Calculated properties

Zn3SeTe2 (space group Imm2)
functional: DFT-LDA
volume: 26.0 Å³ per atom

Cr3GaB4 (space group Pmmm), +2.4% biaxial strain in the (001) plane
functional: SevenNet-l3i5 (machine-learned potential)
volume: 9.2 Å³ per atom

BaTiO3 (space group Amm2), +1% uniaxial strain along [010]
functional: MACE-MPA-0 (machine-learned potential)
volume: 13.6 Å³ per atom
experiment: unstrained BaTiO3 (Amm2): volume 12.87 Å³/atom (diffraction)

MgFeO2 (space group P4/mmm)
functional: PET-OMat-S (machine-learned potential)
volume: 11.2 Å³ per atom

MgZn2S2Se (space group P3m1), +3% biaxial strain in the (0001) plane
functional: PET-OMAD-S+D3(BJ) (machine-learned potential)
volume: 21.5 Å³ per atom

SrCePdO4 (space group I4mm)
functional: SevenNet-l3i5 (machine-learned potential)
volume: 14.8 Å³ per atom

Mg2PdZn (space group P4/mmm), -3% uniaxial strain along [110]
functional: PET-OMat-S (machine-learned potential)
volume: 16.9 Å³ per atom

Ag3SnP7 (space group P21/m)
functional: DFT (PBEsol)
volume: 19.5 Å³ per atom
experiment: volume 19.82 Å³/atom (diffraction)

AlBNP (space group P-6m2)
functional: PBE+D3(BJ)
volume: 14.0 Å³ per atom

ErCrFe11 (space group Imm2)
functional: DFT (PBE)
volume: 12.7 Å³ per atom

Mn2SbCl (space group P-6m2)
functional: MACE-MPA-0 (machine-learned potential)
volume: 21.7 Å³ per atom

2H-GaAs, -3% biaxial strain in the (0001) plane
functional: MACE-MPA-0 (machine-learned potential)
volume: 22.7 Å³ per atom
experiment: unstrained GaAs (F-43m): volume 22.59 Å³/atom (diffraction)